DFT results

DFT-PBE run on ScGa2AlO6 (R3), -2.25% biaxial strain in the (0001) plane finished: calculated smallest direct gap = 4.607 eV
mBJ run on Mg5ZnS6 (Cmmm) finished: calculated smallest direct gap = 3.023 eV
GW (G0W0 from LDA) run on rutile-type ZrO2 finished: calculated smallest direct gap = 5.258 eV [expt.: ZrO2 (monoclinic, P21/c): smallest direct gap = 5.3 eV (electron energy loss spectroscopy)]
optB88-vdW run on Cs2CaSnBr6 (P4/mmm), pressure: 0.5 GPa finished: calculated smallest direct gap = 1.341 eV